Simulation summary

GdYPt2Bi2 in R3m / hybrid DFT (HSE06) / magnetic moment 1.2 μB per atom
IrCoAl₂ in P4/mmm / vdW-DF-C09 / magnetic moment 0.0 μB per atom
La₂FeScO₆ in P4/mmm / DFT (LDA) / magnetic moment 0.2 μB per atom
Na2VMoO4 in C2/m, +3% biaxial strain in the (010) plane / DFT-PBEsol (remark: doubtful) / magnetic moment 0.1 μB per atom
Heusler MnCo₂Sb / DFT-PBEsol / magnetic moment 1.5 μB per atom
Na₄Fe₃ZnAs₄ in Pmm2, uniaxially strained by +0.5% along [100] / DFT-PBE / magnetic moment 0.7 μB per atom
FeNiB2 in Amm2, +2.25% shear strain between [001] and [010] / DFT (r2SCAN) / magnetic moment 0.4 μB per atom
Fe₂AlB₂ in Cmmm, ε_biax = +1% in the (100) plane, all other strains zero / DFT-PBE / magnetic moment 0.5 μB per atom [experiment: unstrained Fe2AlB2 (Cmmm): saturation moment per atom 0.48 μB (2 K, saturation magnetisation)]
MgCr₂P₄O₁₄ in P1̄ / PBE+U / magnetic moment 0.3 μB per atom
VAlO3 in R-3 / DFT (r2SCAN) / magnetic moment 0.0 μB per atom
Fe₄Co₃Ni in Cmmm, -0.5% equibiaxial strain in (001) / DFT (LDA) / magnetic moment 2.0 μB per atom
Ru₂Ir₅Co₅ in P3m1 / DFT (r2SCAN) / magnetic moment 0.9 μB per atom
TiTaRuCo in Pmmm, on the lattice of TiTaRuAl / DFT (r2SCAN) / magnetic moment 0.5 μB per atom
HgV₂P₄O₁₄ in P1̄ / PBE+U / magnetic moment 0.2 μB per atom
NaCrOF₃ in P2₁ / PBE+U / magnetic moment 0.3 μB per atom
MnFeCoNi in Pmm2 / DFT-PBEsol (remark: not the ground state) / magnetic moment 0.9 μB per atom [experiment: MnFeCoNi (fcc, Fm-3m): saturation moment per atom 0.19 μB (as-cast, not at 0 K)]
TiScAl2O6 in R3 / DFT-PBEsol / magnetic moment 0.1 μB per atom
La₂NiO₄ in I4/mmm / DFT-PBE / magnetic moment 0.1 μB per atom
FeCo2Ni in P4mm / DFT (r2SCAN) / magnetic moment 1.8 μB per atom
Cu2CrSnS4 in I-42m / DFT (r2SCAN) / magnetic moment 0.5 μB per atom
Hf₂Zr₆Co₃Ni in C222 / DFT-PBE / magnetic moment 0.0 μB per atom
FeCo₃ in Pm3̄m / WC / magnetic moment 1.8 μB per atom
Fe2S3O12 in R-3, +1% biaxial strain in the (0001) plane / DFT-PBEsol / magnetic moment 0.6 μB per atom
CoPt₂Ni in Pmmm, -1.5% equibiaxial strain in (001) / AM05 / magnetic moment 0.8 μB per atom